When Ba₂CuO₂F (R3̄m) is calculated with HSE06 hybrid DFT, the calculated largest Eg near the Fermi energy is 3.938 eV and the calculated electronic gap between occupied and empty levels is 3.938 eV.

When Cr incorporated on the Mn sublattice (Cr_Mn) in stannite CuMn₂InSe₄ (site fraction 1/8) is calculated with HSE06 hybrid DFT (remark: doubtful), the calculated largest Eg near the Fermi energy is 1.658 eV.

We ran r2SCAN meta-GGA on Sn incorporated on the Si sublattice (Sn_Si) in barium magnesium disilicate (Ba₂MgSi₂O₇) (C2/c) (site fraction 1/8) and found that its calculated largest Eg near the Fermi energy is 4.257 eV and its calculated electronic gap between occupied and empty levels is 4.257 eV. In experiments on Ba2MgSi2O7 (phase not stated), the band gap is 7.44 eV (approximate, host of Eu-doped phosphor, photoluminescence excitation).

We ran HSE06 hybrid DFT on scheelite-type calcium molybdate (I4₁/a) and found that its calculated largest Eg near the Fermi energy is 4.884 eV and its calculated electronic gap between occupied and empty levels is 4.884 eV. In the lab, it shows a band gap of 4.76 eV (single crystal, optical absorption edge).

We ran evGW@r2SCAN on P substituting for Se in Rb2Cd2OSe2 (C2/m) (1 in 8) (remark: doubtful) and found that its calculated largest Eg near the Fermi energy is 1.132 eV and its calculated electronic gap between occupied and empty levels is 1.132 eV.

When ordered Cs₁.₅K₀.₅S (P4̄m2) is calculated with HISS, the calculated largest Eg near the Fermi energy is 3.144 eV and the calculated electronic gap between occupied and empty levels is 3.144 eV.

We ran vdW-DF on Zn incorporated on the Ge sublattice (Zn_Ge) in nickel germanate (Ni₂GeO₄) (Fd3̄m) (site fraction 1/4) and found that its calculated largest Eg near the Fermi energy is 0.203 eV and its calculated electronic gap between occupied and empty levels is 0.000 eV.

When a neutral Cd-on-Zn antisite (site 5 of 5) in Cd3Zn5Te8 (R3m) (48-atom cell) is calculated with HISS, the calculated largest Eg near the Fermi energy is 2.005 eV and the calculated electronic gap between occupied and empty levels is 2.005 eV.

When a sheet of WMoS2Te2 is calculated with HSE06 hybrid DFT, the calculated largest Eg near the Fermi energy is 1.567 eV and the calculated electronic gap between occupied and empty levels is 1.567 eV.

When a neutral Cl interstitial in PbCl2 (Fm-3m) (24-atom cell) is calculated with DSH (remark: doubtful: the cell, or its vacuum, may be too small for this result), the calculated largest Eg near the Fermi energy is 3.197 eV and the calculated electronic gap between occupied and empty levels is 1.917 eV. Experiment gives undoped PbCl2 (orthorhombic, Pnma) a band gap of 4.86 eV (5 K, from n=1 and n=2 excitons, assumed hydrogenic, exciton series).

When SrBi2O6 (P-31m) is calculated with HSE06 hybrid DFT, the calculated largest Eg near the Fermi energy is 2.921 eV and the calculated electronic gap between occupied and empty levels is 2.921 eV. As measured, it has a band gap of 1.93 eV (PbSb2O6 type).

We ran HSE06 hybrid DFT on a neutral O interstitial in Ra2LuSbO6 (Fm-3m) (30-atom cell) (remark: doubtful) and found that its calculated largest Eg near the Fermi energy is 2.642 eV.

When Ga₃NP₂ (I4̄m2) is calculated with HSE06 hybrid DFT, the calculated largest Eg near the Fermi energy is 1.090 eV and the calculated electronic gap between occupied and empty levels is 1.090 eV.

We ran DD-r2SCANH on Sn substituting for Bi in SrBiNO5 (P1) (1 in 4) and found that its calculated largest Eg near the Fermi energy is 3.299 eV, its calculated electronic gap between occupied and empty levels is 3.299 eV, its net magnetic moment of the simulation cell (spin only) is 1 μ_B and its largest local magnetic moment (spin contribution) is 0.150 μ_B.

When a neutral missing Se atom (V_Se) (next to 2 Hf and 1 Sn) in a sheet of HfSn₂S₂Se₄ (27 atoms per supercell) is calculated with HSE06 hybrid DFT, the calculated largest Eg near the Fermi energy is 1.078 eV and the calculated electronic gap between occupied and empty levels is 1.078 eV.

When BePbZn₆S₈ (beryllium lead zinc sulfide) (Cm) is calculated with r2SCAN+rVV10, the calculated largest Eg near the Fermi energy is 1.181 eV and the calculated electronic gap between occupied and empty levels is 1.181 eV.

When Tl incorporated on the In sublattice (Tl_In) in In₂ZrF₆ (indium zirconium fluoride) (P3̄m1) (x_Tl = 25%) is calculated with HSE06 hybrid DFT, the calculated largest Eg near the Fermi energy is 4.144 eV and the calculated electronic gap between occupied and empty levels is 4.144 eV.

We ran r2SCAN+rVV10 on In incorporated on the Sn sublattice (In_Sn) in Sr₂ZrSnO₆ (strontium zirconium tin oxide) (P2₁/c) (site fraction 1/4) and found that its calculated largest Eg near the Fermi energy is 4.611 eV and its calculated electronic gap between occupied and empty levels is 0.000 eV.

We ran TM on Fe incorporated on the Ge sublattice (Fe_Ge) in GeAs₂Te₄ (R3̄m) (x_Fe = 25%) and found that its calculated largest Eg near the Fermi energy is 0.263 eV and its calculated electronic gap between occupied and empty levels is 0.263 eV.

When As incorporated on the S sublattice (As_S) in BaIn₂S₂Se₂ (Cccm) (site fraction 1/8) is calculated with HSE03 (remark: doubtful), the calculated largest Eg near the Fermi energy is 1.271 eV.

When ordered Ga₀.₈₇₅Al₀.₁₂₅As (Cm) is calculated with DFT-LDA, the calculated largest Eg near the Fermi energy is 0.497 eV and the calculated electronic gap between occupied and empty levels is 0.497 eV.

When Zr incorporated on the Y sublattice (Zr_Y) in YCuSe₂ (yttrium copper selenide) (P2₁/c) (site fraction 1/8) is calculated with HSE06 hybrid DFT, the calculated largest Eg near the Fermi energy is 0.925 eV, the calculated electronic gap between occupied and empty levels is 0.773 eV, the net magnetic moment of the simulation cell (spin only) is 1 μ_B and the largest local magnetic moment (spin contribution) is 0.648 μ_B.

We ran r2SCAN meta-GGA on a neutral missing Bi atom (V_Bi) (8-fold site) in Hf-Zr-Ni-Bi compound HfZr₂Ni₄Bi₄ (Fmm2) (33 atoms per supercell) and found that its calculated largest Eg near the Fermi energy is 0.204 eV and its calculated electronic gap between occupied and empty levels is 0.000 eV.

We ran HSE06 hybrid DFT on neutral antisite As on the P sublattice (As_P) in Ba₃Sr₃As₄P₂ (P6̄2m) (36 atoms per supercell) and found that its calculated largest Eg near the Fermi energy is 0.952 eV and its calculated electronic gap between occupied and empty levels is 0.952 eV.

We ran DFT (PBEsol) on neutral antisite Al on the Ga sublattice (Al_Ga) (site 1 of 5) in Ga₅AlAs₅Sb (Pm) (24 atoms per supercell) and found that its calculated largest Eg near the Fermi energy is 0.272 eV and its calculated electronic gap between occupied and empty levels is 0.272 eV.

When copper zinc silicon sulfide (Cu₂ZnSiS₄) (Pmn2₁) is calculated with r2SCAN+rVV10, the calculated largest Eg near the Fermi energy is 1.756 eV and the calculated electronic gap between occupied and empty levels is 1.756 eV. In the lab, Cu2ZnSiS4 (Pmn21) shows a band gap of 2.94 eV (orthorhombic, wurtzite-derived).

We ran HSE06 hybrid DFT on P incorporated on the S sublattice (P_S) in Cu₂InBS₄ (I4̄) (site fraction 1/20) and found that its calculated largest Eg near the Fermi energy is 1.499 eV, its calculated electronic gap between occupied and empty levels is 0.629 eV, its net magnetic moment of the simulation cell (spin only) is 1 μ_B and its largest local magnetic moment (spin contribution) is 0.203 μ_B.

When Mn incorporated on the Pt sublattice (Mn_Pt) in pyrite-type platinum pernitride (x_Mn = 6.25%) is calculated with LC-ωPBE, the calculated largest Eg near the Fermi energy is 6.077 eV, the calculated electronic gap between occupied and empty levels is 6.077 eV, the net magnetic moment of the simulation cell (spin only) is 3 μ_B and the largest local magnetic moment (spin contribution) is 3.091 μ_B.

When neutral antisite Ga on the In sublattice (Ga_In) (site 1 of 3) in In₃Ga₄PAs₆ (R3m) (42 atoms per supercell) is calculated with HSE06 hybrid DFT, the calculated largest Eg near the Fermi energy is 0.612 eV and the calculated electronic gap between occupied and empty levels is 0.612 eV.

We ran optPBE-vdW on Br incorporated on the F sublattice (Br_F) (site 2 of 3) in CaCrF₅ (calcium chromium fluoride) (C2/c) (site fraction 1/20) and found that its calculated largest Eg near the Fermi energy is 1.221 eV and its calculated electronic gap between occupied and empty levels is 1.221 eV.

We ran HLE17 on Sb₃O₄Cl (P2/c) and found that its calculated largest Eg near the Fermi energy is 3.620 eV and its calculated electronic gap between occupied and empty levels is 3.620 eV.

We ran HSE06 hybrid DFT on Cl incorporated on the S sublattice (Cl_S) (site 4 of 4) in Cd₅ZnS₆ (cadmium zinc sulfide) (R3) (site fraction 1/12) and found that its calculated largest Eg near the Fermi energy is 1.951 eV and its calculated electronic gap between occupied and empty levels is 0.000 eV.